Calculated properties

intermetallic NbRuAl2 [#119]
functional: DFT (PBE)
density of states within about 0.2 eV of the Fermi level: 0.535 states/eV per atom
mean Fermi velocity: 3.705 10⁵ m/s

Nb2CSn MAX phase [#194]
functional: DFT-LDA
density of states within about 0.2 eV of the Fermi level: 0.426 states/eV per atom

tantalum vanadium nitride (TaVN) [#156]
functional: DFT (PBEsol)
density of states within about 0.2 eV of the Fermi level: 0.459 states/eV per atom
mean Fermi velocity: 4.759 10⁵ m/s
shear modulus (Hill average): 139.3 GPa
Young's modulus (Hill average): 355.9 GPa
elastic constant C11: 487.2 GPa
elastic constant C12: 126.0 GPa

Al (aluminum), under uniaxial strain of +1% in the [110] direction
functional: DFT (PBEsol)
density of states within about 0.2 eV of the Fermi level: 0.388 states/eV per atom
mean Fermi velocity: 14.89 10⁵ m/s
Drude plasma energy (mean over directions): 12.44 eV
resistivity times mean free path, ρλ (mean over directions): 5.015 10⁻¹⁶ Ω m²
energy relative to the unstrained cell: 0.826 meV/atom
uniaxial stress, positive in tension: 1.304 GPa
measured: unstrained Al (Fm-3m): plasma energy = 15.2 eV (from fit of measured dielectric function to free-electron model, optical), product of resistivity and mean free path = 7.6 10⁻¹⁶ Ω m² (single crystal, by Fuchs' model, residual resistivity against thickness)

ruthenium niobium nitride (RuNbN2) [#187]
functional: DFT (PBE)
density of states within about 0.2 eV of the Fermi level: 0.920 states/eV per atom
mean Fermi velocity: 2.534 10⁵ m/s

C15 CaAl2 [Fd-3m]
functional: optB88-vdW
density of states within about 0.2 eV of the Fermi level: 0.476 states/eV per atom

rock-salt hafnium carbide [#225], +0.5% isotropic strain within the (110) plane
functional: DFT (PBE)
density of states within about 0.2 eV of the Fermi level: 0.142 states/eV per atom
Drude plasma energy (mean over directions): 3.523 eV
resistivity times mean free path, ρλ (mean over directions): 27.71 10⁻¹⁶ Ω m²
energy relative to the unstrained cell: 1.025 meV/atom
mean in-plane stress, positive in tension: 2.670 GPa

Ga [Cmce]
functional: DFT (PBEsol)
density of states within about 0.2 eV of the Fermi level: 0.219 states/eV per atom
mean Fermi velocity: 7.930 10⁵ m/s
Drude plasma energy (mean over directions): 6.335 eV
resistivity times mean free path, ρλ (mean over directions): 15.04 10⁻¹⁶ Ω m²

δ′-NbN [P63/mmc], +2% biaxial strain in the (0001) plane
functional: r2SCAN meta-GGA
density of states within about 0.2 eV of the Fermi level: 0.196 states/eV per atom
mean Fermi velocity: 4.698 10⁵ m/s
Drude plasma energy (mean over directions): 3.285 eV
Drude plasma energy (in the basal plane): 3.056 eV
Drude plasma energy (along c): 3.702 eV
resistivity times mean free path, ρλ (mean over directions): 22.67 10⁻¹⁶ Ω m²
measured: NbN (Fm-3m): plasma energy = 7.17 eV (film, 295 K, Drude-Lorentz fit to published optical spectra), plasma energy = 10.6 eV (film, ellipsometry)

intermetallic Cu3Sn [#221], fixed Pt3Sn cell
functional: r2SCAN meta-GGA
density of states within about 0.2 eV of the Fermi level: 0.317 states/eV per atom
mean Fermi velocity: 10.67 10⁵ m/s

delta-Al3Ni2
functional: DFT (PBE)
density of states within about 0.2 eV of the Fermi level: 0.269 states/eV per atom

rock-salt yttrium monoselenide [#225]
functional: r2SCAN meta-GGA
density of states within about 0.2 eV of the Fermi level: 0.495 states/eV per atom
mean Fermi velocity: 8.569 10⁵ m/s
shear modulus (Hill average): 35.30 GPa
Young's modulus (Hill average): 92.95 GPa
elastic constant C11: 205.9 GPa
elastic constant C12: 23.81 GPa

zinc silver antimonide (ZnAgSb) [#216]
functional: DFT (PBEsol)
density of states within about 0.2 eV of the Fermi level: 0.305 states/eV per atom
mean Fermi velocity: 10.01 10⁵ m/s

intermetallic TiRh3 [#221], fixed HfRh3 cell
functional: SCAN
density of states within about 0.2 eV of the Fermi level: 0.940 states/eV per atom
mean Fermi velocity: 3.918 10⁵ m/s

L21 TiCu2Al, pressure: 4 GPa
functional: DFT (PBEsol)
density of states within about 0.2 eV of the Fermi level: 0.421 states/eV per atom
mean Fermi velocity: 4.952 10⁵ m/s
shear modulus (Hill average): 69.36 GPa
Young's modulus (Hill average): 182.6 GPa
elastic constant C11: 206.7 GPa
elastic constant C12: 145.1 GPa

ThCr2Si2-type YIr2Si2
functional: r2SCAN meta-GGA
density of states within about 0.2 eV of the Fermi level: 0.309 states/eV per atom
Drude plasma energy (mean over directions): 4.448 eV
Drude plasma energy (in the basal plane): 3.816 eV
Drude plasma energy (along c): 5.498 eV
resistivity times mean free path, ρλ (mean over directions): 16.84 10⁻¹⁶ Ω m²
resistivity times mean free path, ρλ (in the basal plane): 21.26 10⁻¹⁶ Ω m²

intermetallic PdAl [#198]
functional: DFT (PBEsol)
density of states within about 0.2 eV of the Fermi level: 0.266 states/eV per atom
shear modulus (Hill average): 71.63 GPa
Young's modulus (Hill average): 188.0 GPa
elastic constant C11: 270.2 GPa
elastic constant C12: 115.3 GPa
elastic constant C44: 68.01 GPa

CaCu5 [P6/mmm]
functional: r2SCAN meta-GGA
density of states within about 0.2 eV of the Fermi level: 0.408 states/eV per atom
Drude plasma energy (mean over directions): 6.542 eV
Drude plasma energy (in the basal plane): 5.535 eV
Drude plasma energy (along c): 8.193 eV
resistivity times mean free path, ρλ (mean over directions): 9.688 10⁻¹⁶ Ω m²
resistivity times mean free path, ρλ (in the basal plane): 12.48 10⁻¹⁶ Ω m²

L12 AgPt3
functional: DFT (PBE)
density of states within about 0.2 eV of the Fermi level: 0.869 states/eV per atom
mean Fermi velocity: 4.056 10⁵ m/s

AlB2-type yttrium diboride [#191]
functional: r2SCAN meta-GGA
density of states within about 0.2 eV of the Fermi level: 0.286 states/eV per atom
mean Fermi velocity: 6.496 10⁵ m/s
Young's modulus (Hill average): 359.4 GPa
elastic constant C11: 367.7 GPa
elastic constant C12: 49.13 GPa
elastic constant C13: 79.06 GPa

iridium platinum silicide (IrPtSi2) [#123], fixed IrPtAl2 cell
functional: RPBE
density of states within about 0.2 eV of the Fermi level: 0.748 states/eV per atom
mean Fermi velocity: 5.011 10⁵ m/s

VNbCN [P3m1]
functional: r2SCAN meta-GGA
density of states within about 0.2 eV of the Fermi level: 0.506 states/eV per atom
mean Fermi velocity: 3.635 10⁵ m/s
Drude plasma energy (mean over directions): 4.417 eV
Drude plasma energy (in the basal plane): 4.459 eV
Drude plasma energy (along c): 4.334 eV
resistivity times mean free path, ρλ (mean over directions): 10.11 10⁻¹⁶ Ω m²

LuH2 [Fm-3m], on the lattice of LaH2
functional: MS2
density of states within about 0.2 eV of the Fermi level: 0.252 states/eV per atom
mean Fermi velocity: 6.229 10⁵ m/s

intermetallic RuIr [#166]
functional: rSCAN
density of states within about 0.2 eV of the Fermi level: 0.882 states/eV per atom
mean Fermi velocity: 7.213 10⁵ m/s